Within GGA-PBEsol, alpha-beryllia is found to have an elastic stiffness coefficient c$_{13}$ of 89.39 GPa, an elastic stiffness coefficient c$_{33}$ of 474.2 GPa, an elastic stiffness coefficient c$_{44}$ of 136.9 GPa, a Poisson's ratio (Voigt–Reuss–Hill average) of 0.213, a longitudinal acoustic velocity (polycrystalline average) of 11.84 km/s and a transverse acoustic velocity v$_T$ in polycrystalline form of 7.149 km/s. When BeO (P63mc) is measured, the C13 is 88.4 GPa (bromellite, single crystal), the C33 is 491.6 GPa (single crystal, 300 K), the C44 is 147.7 GPa (wurtzite, 298 K, ultrasonic), the Poisson's ratio is 0.26 (hexagonal, ceramic, 99.5% pure), the longitudinal speed of sound is 12.4 km/s and the transverse speed of sound is 7.41 km/s (298 K).
Within GGA-PBEsol, AgCuSn in #160 is found to have an elastic stiffness coefficient c$_{13}$ of 79.02 GPa, an elastic stiffness coefficient c$_{33}$ of 145.9 GPa, an elastic stiffness coefficient c$_{44}$ of 33.25 GPa, a Poisson's ratio (Voigt–Reuss–Hill average) of 0.389, a longitudinal acoustic velocity (polycrystalline average) of 3.625 km/s and a transverse acoustic velocity v$_T$ in polycrystalline form of 1.543 km/s.